Compound, Space group, Case, Method, Result, expt.
Cu2ZrTe3, "C2/m, monoclinic", at 4 GPa, r²SCAN, a-axis lattice constant 19.99 Å; cell parameter along the b axis 3.999 Å; unit cell dimension c 7.147 Å; theoretical density 7.056 g/cc; avg. NN distance r_NN 2.599 Å; shortest Zr–neighbor distance in the first coordination shell 2.755 Å, -
Co4Pt, "I4/m, tetragonal", -, r²SCAN, a-axis lattice constant 5.747 Å; unit cell dimension c 3.598 Å; theoretical density 12.04 g/cc; avg. NN distance r_NN 2.485 Å; mean Pt–neighbor distance (12 nearest neighbors) 2.580 Å, -
MgBeCd4Se2Te4, "C2, monoclinic", +1% [010] uniaxial strain, r²SCAN, a-axis lattice constant 6.224 Å; cell parameter along the b axis 18.76 Å; unit cell dimension c 6.232 Å; theoretical density 5.255 g/cc; avg. NN distance r_NN 2.599 Å; shortest Cd–neighbor distance in the first coordination shell 2.682 Å, -
BiGaO3, "Pcca, orthorhombic", +1.2% [001] uniaxial strain, r²SCAN, a-axis lattice constant 5.426 Å; cell parameter along the b axis 5.116 Å; unit cell dimension c 10.09 Å; theoretical density 7.749 g/cc; avg. NN distance r_NN 1.918 Å; shortest Ga–neighbor distance in the first coordination shell 1.848 Å, "BiGaO3 (Pcca): a = 5.416, b = 5.133, c = 9.937 Å (time-of-flight neutron powder diffraction, on the paper's own axes)"
AlAsSiSe, P3m1, -, HSE06+D3, a-axis lattice constant 3.705 Å; unit cell dimension c 8.153 Å; theoretical density 3.579 g/cc; avg. NN distance r_NN 2.406 Å; mean Se–neighbor distance (3 nearest neighbors) 2.420 Å, -
LiSnAs, R-3m, -3% biaxial strain in the (10-10) plane, r²SCAN, a-axis lattice constant 4.247 Å; unit cell dimension c 25.29 Å; theoretical density 5.194 g/cc; avg. NN distance r_NN 2.644 Å; shortest Li–neighbor distance in the first coordination shell 2.588 Å; d_max from Li to its first coordination shell 2.946 Å, -
Zr2TiS2Se4, P3m1, -, r2SCAN+D3(BJ), a-axis lattice constant 3.672 Å; unit cell dimension c 18.01 Å; theoretical density 4.818 g/cc; avg. NN distance r_NN 2.588 Å, -
Al2PAs, "Pmc21, orthorhombic", -, r²SCAN, a-axis lattice constant 3.934 Å; cell parameter along the b axis 6.809 Å; unit cell dimension c 6.463 Å; theoretical density 3.067 g/cc; avg. NN distance r_NN 2.391 Å; shortest P–neighbor distance in the first coordination shell 2.370 Å, -
MgZnO2, "Cmmm, orthorhombic", (001) in-plane biaxial strain of +0.5%, r²SCAN, a-axis lattice constant 7.805 Å; cell parameter along the b axis 7.819 Å; unit cell dimension c 3.253 Å; theoretical density 4.071 g/cc; avg. NN distance r_NN 1.948 Å; shortest O–neighbor distance in the first coordination shell 1.938 Å, -
Sc3In2Al2N7, "R-3m, rhombohedral", -, HSE, a-axis lattice constant 3.119 Å; unit cell dimension c 53.59 Å; theoretical density 5.698 g/cc; avg. NN distance r_NN 2.186 Å; shortest In–neighbor distance in the first coordination shell 2.266 Å; d_max from In to its first coordination shell 2.292 Å, -
C11b Cr2Al, I4/mmm, -, r²SCAN, a-axis lattice constant 2.929 Å; unit cell dimension c 8.638 Å; theoretical density 5.869 g/cc; avg. NN distance r_NN 2.443 Å; shortest Al–neighbor distance in the first coordination shell 2.616 Å; d_max from Al to its first coordination shell 2.929 Å, "a = 3.005, c = 8.648 Å (C11b), density = 5.633 g/cm³ (X-ray)"
tetradymite-type Sb2SeTe2, -, -, rVV10, a-axis lattice constant 4.296 Å; unit cell dimension c 30.24 Å; theoretical density 5.955 g/cc; avg. NN distance r_NN 3.047 Å, "a = 4.178, c = 29.896 Å (rhombohedral tetradymite, 300 K, hexagonal setting, powder XRD)"